Computed values

At the GGA-PBEsol level, intermetallic Co$_{2}$Pd$_{3}$Ni$_{4}$ in C2/m shows an a-axis lattice constant of 10.80 Å, a cell parameter along the b axis of 3.612 Å, a c-axis length of 5.775 Å, a density of 10.39 g/cc, an average nearest-neighbor distance ⟨d$_{NN}$⟩ of 2.466 Å and a lattice angle β of the conventional cell of 107.6 deg.

According to GGA-PBEsol, intermetallic Co$_{3}$Cu in P$\bar{6}$m2 (+1.6% biaxial strain in the (0001) plane) has an a-axis lattice constant of 2.501 Å, a c-axis length of 7.996 Å, a density of 9.218 g/cc, an average nearest-neighbor distance ⟨d$_{NN}$⟩ of 2.433 Å, a min. Cu–1NN distance of 2.501 Å and a maximum first-shell bond length around copper of 2.522 Å.

At the GGA-PBEsol level, intermetallic Mn$_{2}$CoPd$_{9}$ in P4/mmm shows an a-axis lattice constant of 3.828 Å, a c-axis length of 11.55 Å, a density of 11.05 g/cc and an average nearest-neighbor distance ⟨d$_{NN}$⟩ of 2.694 Å.

According to r²SCAN, Ti$_{2}$TaMoGeSi in Pm has an a-axis lattice constant of 7.197 Å, a cell parameter along the b axis of 3.508 Å, a c-axis length of 7.367 Å, a density of 8.453 g/cc, an average nearest-neighbor distance ⟨d$_{NN}$⟩ of 2.571 Å and a lattice angle β of the conventional cell of 90.73 deg.

At the HSE level, Ag$_{2}$YGaGeO$_{6}$ in C2 (at 3 GPa) shows an a-axis lattice constant of 5.307 Å, a cell parameter along the b axis of 9.249 Å, a c-axis length of 6.214 Å, a density of 5.959 g/cc, an average nearest-neighbor distance ⟨d$_{NN}$⟩ of 1.975 Å and a min. Ge–1NN distance of 1.866 Å.

According to r²SCAN, PtSn4-type IrSn$_{4}$ (+2% uniaxial strain along [001]) has an a-axis lattice constant of 6.320 Å, a cell parameter along the b axis of 11.54 Å, a c-axis length of 6.430 Å, a density of 9.444 g/cc, an average nearest-neighbor distance ⟨d$_{NN}$⟩ of 2.757 Å and a min. Ir–1NN distance of 2.757 Å.

According to HSE, Pb$_{3}$ZnSSe$_{3}$ in Amm2 (at 2 GPa) has an a-axis lattice constant of 4.193 Å, a cell parameter along the b axis of 11.43 Å, a c-axis length of 8.866 Å, a density of 7.473 g/cc, an average nearest-neighbor distance ⟨d$_{NN}$⟩ of 2.649 Å and a min. Pb–1NN distance of 2.743 Å.

At the GGA-PBEsol level, intermetallic Mn$_{3}$NbAg$_{8}$ in P3m1 (at 10 GPa) shows an a-axis lattice constant of 5.190 Å, a c-axis length of 8.309 Å, a density of 9.600 g/cc, an average nearest-neighbor distance ⟨d$_{NN}$⟩ of 2.669 Å and an average distance from the Ag site to its first coordination shell of 2.771 Å.

At the GGA-PBEsol level, cobalt silicide (Co$_{5}$Si) in Cmmm (spins ferromagnetic) shows an a-axis lattice constant of 3.459 Å, a cell parameter along the b axis of 10.38 Å, a c-axis length of 3.433 Å, a density of 8.697 g/cc and an average nearest-neighbor distance ⟨d$_{NN}$⟩ of 2.409 Å.

At the HSE06+D3 level, HfMo2O8 in P-3m1 shows an a-axis lattice constant of 5.826 Å, a density of 4.600 g/cc and an average nearest-neighbor distance ⟨d$_{NN}$⟩ of 1.769 Å.

At the r2SCAN+rVV10 level, tin selenide (Sn$_{5}$Se$_{6}$) in R$\bar{3}$m shows an a-axis lattice constant of 4.108 Å, a c-axis length of 60.16 Å, a density of 6.047 g/cc, an average nearest-neighbor distance ⟨d$_{NN}$⟩ of 2.835 Å, a min. Sn–1NN distance of 2.767 Å and a maximum first-shell bond length around tin of 3.165 Å.

According to r2SCAN+rVV10, palladium niobium telluride (PdNb$_{2}$Te$_{6}$) in C2/m (-1.5% uniaxial strain along [010]) has an a-axis lattice constant of 13.80 Å, a cell parameter along the b axis of 3.521 Å, a c-axis length of 11.29 Å, a density of 7.210 g/cc, an average nearest-neighbor distance ⟨d$_{NN}$⟩ of 2.718 Å and a min. Pd–1NN distance of 2.626 Å.

According to r²SCAN, intermetallic W$_{2}$Mo in Cmcm has an a-axis lattice constant of 3.162 Å, a cell parameter along the b axis of 13.41 Å, a c-axis length of 4.473 Å, a density of 16.23 g/cc and an average nearest-neighbor distance ⟨d$_{NN}$⟩ of 2.737 Å.

When ZrO2 (Pbca) is measured, a = 10.086, b = 5.261, c = 5.091 Å (powder, time-of-flight neutron diffraction, on the paper's own axes). When ZrO2 (phase not stated) is measured, the density is 6.1 g/cm³ (structural zirconia ceramic). According to r²SCAN, orthorhombic-I ZrO$_{2}$ in Pbca has an a-axis lattice constant of 5.101 Å, a cell parameter along the b axis of 10.10 Å, a c-axis length of 5.273 Å, a density of 6.027 g/cc, an average nearest-neighbor distance ⟨d$_{NN}$⟩ of 2.088 Å and a min. O–1NN distance of 2.053 Å.

According to HSE, wolframite-type NiMoO4 in P2/c has an a-axis lattice constant of 4.606 Å, a cell parameter along the b axis of 5.689 Å, a c-axis length of 4.855 Å, a density of 5.708 g/cc, an average nearest-neighbor distance ⟨d$_{NN}$⟩ of 1.850 Å and a lattice angle β of the conventional cell of 90.72 deg.

When GaS (3-layer polytype, R-3m) at ambient pressure is measured, a = 3.605, c = 23.45 Å (powder X-ray diffraction). When GaS (P63/mmc) at ambient pressure is measured, the density is 3.86 g/cm³ (298 K). According to HSE06+D3, gallium sulfide (GaS) in R$\bar{3}$m (at 1 GPa) has an a-axis lattice constant of 3.569 Å, a c-axis length of 23.02 Å, a density of 3.992 g/cc, an average nearest-neighbor distance ⟨d$_{NN}$⟩ of 2.320 Å, a min. Ga–1NN distance of 2.320 Å and a maximum first-shell bond length around gallium of 2.438 Å.

At the r²SCAN level, intermetallic W$_{3}$Mo$_{2}$Ru$_{3}$ in Pm (at 20 GPa) shows an a-axis lattice constant of 5.375 Å, a cell parameter along the b axis of 4.336 Å, a c-axis length of 5.374 Å, a density of 15.23 g/cc, an average nearest-neighbor distance ⟨d$_{NN}$⟩ of 2.603 Å and a min. W–1NN distance of 2.574 Å.

According to r²SCAN, titanium ruthenium bismuth oxide (TiRuBi$_{2}$O$_{8}$) in Amm2 has an a-axis lattice constant of 5.535 Å, a cell parameter along the b axis of 3.824 Å, a c-axis length of 14.79 Å, a density of 7.371 g/cc and an average nearest-neighbor distance ⟨d$_{NN}$⟩ of 1.982 Å.

At the r²SCAN level, VNi2Al in P4/mmm (+1% biaxial strain in the (001) plane) shows an a-axis lattice constant of 2.676 Å, a c-axis length of 6.571 Å, a density of 6.891 g/cc, an average nearest-neighbor distance ⟨d$_{NN}$⟩ of 2.481 Å, a min. Al–1NN distance of 2.456 Å and a maximum first-shell bond length around aluminum of 2.676 Å.

At the GGA-PBEsol level, Rb3KCd2Pb2 in Pm shows an a-axis lattice constant of 7.051 Å, a cell parameter along the b axis of 6.605 Å, a c-axis length of 7.187 Å, a density of 4.798 g/cc, an average nearest-neighbor distance ⟨d$_{NN}$⟩ of 3.334 Å and a lattice angle β of the conventional cell of 104.9 deg.

At the r²SCAN level, Ti$_{2}$NbNi$_{3}$Cu$_{3}$Al$_{3}$ in Imm2 (at 15 GPa) shows an a-axis lattice constant of 4.086 Å, a cell parameter along the b axis of 12.26 Å, a c-axis length of 5.822 Å, a density of 7.244 g/cc, an average nearest-neighbor distance ⟨d$_{NN}$⟩ of 2.476 Å and a min. Ti–1NN distance of 2.474 Å.

According to HSE06+D3, W$_{3}$S$_{2}$Se$_{2}$Te$_{2}$ in P3m1 has an a-axis lattice constant of 3.296 Å, a c-axis length of 20.41 Å, a density of 8.895 g/cc, an average nearest-neighbor distance ⟨d$_{NN}$⟩ of 2.508 Å, a min. W–1NN distance of 2.409 Å and a maximum first-shell bond length around tungsten of 2.690 Å.

According to HSE, Ga$_{3}$Al$_{5}$PAs$_{7}$ in R3m (at 1.5 GPa) has an a-axis lattice constant of 3.970 Å, a c-axis length of 77.77 Å, a density of 4.221 g/cc, an average nearest-neighbor distance ⟨d$_{NN}$⟩ of 2.423 Å, a min. Ga–1NN distance of 2.361 Å and a maximum first-shell bond length around gallium of 2.444 Å.

Experiment gives U3Sb4 (I-43d) a = 9.113 Å (body-centred cubic). At the GGA-PBEsol level, U3Sb4 in I-43d shows an a-axis lattice constant of 8.954 Å, a density of 11.12 g/cc, an average nearest-neighbor distance ⟨d$_{NN}$⟩ of 3.064 Å, a min. U–1NN distance of 3.064 Å and a maximum first-shell bond length around uranium of 3.134 Å.